Calculated properties

* Co (Fm-3m), Ca substituting for Co, 1 in 27: LDA (remark: doubtful: it includes the strain energy of another functional's geometry) energy of substitution 2.31 eV
* BaSrZnP2 (barium strontium zinc phosphide) (Cmc21, no. 36), (100) face, thickness t = 4.2 Å: HSE06 calculated electronic band gap 1.49 eV
* CsClF (I4/mmm, no. 139), (110) face, thickness t = 9.0 Å: SOGGA E_vac − E_VBM 5.92 eV
* MgMn2F6 (magnesium manganese fluoride) (R-3, no. 148), (0001) face, thickness t = 10.1 Å: r²SCAN mean nearest-neighbor separation 2.032 Å, vertical distance between the film's topmost and bottommost nuclei 6.274 Å, shortest interatomic distance 2.005 Å
* Ca2CuO3 (calcium copper oxide) (Immm, no. 71), (100) face, thickness t = 8.1 Å: HSE06 (remark: doubtful: it includes the strain energy of another functional's geometry) surface formation energy 1.57 J/m^2
* CsCuF3 (cesium copper fluoride) (P4/mbm, no. 127), (101) face, thickness t = 6.7 Å: r²SCAN maximum local spin moment 0.769 Bohr magnetons
* M-YTaO4, La-for-Ta substitution (La_Ta), 1/8 substitution: SCAN net magnetic moment of the simulation cell (spin only) 2 Bohr magnetons, maximum local spin moment 0.521 Bohr magnetons
* CaMnSb2 (calcium manganese antimonide) (P4/nmm, no. 129), (101) face, thickness t = 7.9 Å: PBEsol+SOC (remark: not the ground state) N(E) within ~0.2 eV of EF 0.579 states/eV per atom, maximum local spin moment 2.453 Bohr magnetons, magnitude of the largest atomic orbital magnetic moment 0.029 Bohr magnetons
* Sr2Pd3 intermetallic (Cmce, no. 64): MACE-MPA-0 (machine-learned potential) volume per atom 24.3 A^3/atom
* LaY2B6 (lanthanum yttrium boride) (R-3m, no. 166): r²SCAN longitudinal sound speed in the polycrystalline material 6.528 km/s, polycrystalline transverse sound velocity 3.768 km/s, Debye temperature derived from elastic moduli 530.8 K
* Si7C (Cm, no. 8), B-for-C substitution (B_C) (site 1 of 2), 16.7% B-doped: PBEsol N(E) within ~0.4 eV of EF 0.103 states/eV per atom
* TiTaWRu intermetallic (P4mm, no. 99), (110) face, thickness t = 4.4 Å: r2SCAN+rVV10 N(E) within ~0.2 eV of EF 1.177 states/eV per atom
* CsHS2O7 (P-1, no. 2), (010) face, thickness t = 7.6 Å: PBEsol E_vac − E_VBM 7.89 eV
* MoO3 (P4/nmm): PET-OMAD-S (machine-learned potential) volume per atom 14.1 A^3/atom; vs measured: MoO3 (Pnma): volume = 12.69 Å³/atom (diffraction)
* 2H-CuAlO2, S-for-O substitution (S_O), 1/16 substitution: B1WC calculated largest Eg near the Fermi energy 3.327 eV, calculated energy gap between occupied and unoccupied states 3.327 eV
* Mn3Si4 (I4/mmm), (001) surface, 9.2 Å film: HSEsol work function 4.16 eV
* Ba2Sc2O5 (barium scandium oxide) (Pbam, no. 55), S-for-O substitution (S_O) (site 2 of 3), 1/20 substitution: HSE06 (remark: doubtful) energy of substitution 2.98 eV
* IrPt2S6 (iridium platinum sulfide) (C2/m, no. 12), neutral S vacancy defect (Vac_S) (next to 3 Pt), relative to the pure elements, supercell of 27 atoms: vdW-DF-cx (remark: doubtful: it includes the strain energy of another functional's geometry) ΔEf 2.12 eV
* MgSn3 intermetallic (I4/mmm, no. 139), neutral Sn vacancy defect (Vac_Sn) (site 2 of 2), supercell size: 32 atoms: r²SCAN average outward displacement of the defect's nearest neighbors -0.086 Å, largest displacement magnitude among host-lattice atoms 0.155 Å
* Pt3Ag5 (R-3m), Cu substituting for Ag (site 1 of 3), 1 in 20: r2SCAN+D3(BJ) energy of substitution 0.06 eV
* Rb4Li4SeSTe2 (I4mm, no. 107): PBEsol modulus of rigidity (Hill average) 13.13 GPa, isotropic Young's modulus in the Voigt–Reuss–Hill (VRH) scheme 32.81 GPa, maximum zone-centre vibrational frequency of the computational cell 376.8 cm^-1, formation energy referenced to the P4mm phases of Rb2Li2SeTe and Rb2Li2STe -0.155 meV per atom, Hill-averaged Poisson ratio 0.250, longitudinal sound speed in the polycrystalline material 3.284 km/s
* Ag3CuIn intermetallic (Pnma, no. 62), (100) face, thickness t = 3.5 Å: r²SCAN calculated electronic band gap 0.00 eV
* Mg2SeTe (I-42d): HSE06 elastic constant C44 22.28 GPa, Hill-averaged Poisson ratio 0.339, longitudinal sound speed in the polycrystalline material 4.228 km/s, polycrystalline transverse sound velocity 2.086 km/s, Debye temperature derived from elastic moduli 225.1 K
* V7Sn intermetallic (I4/mmm, no. 139): r2SCAN+SOC N(E) within ~0.4 eV of EF 1.099 states/eV per atom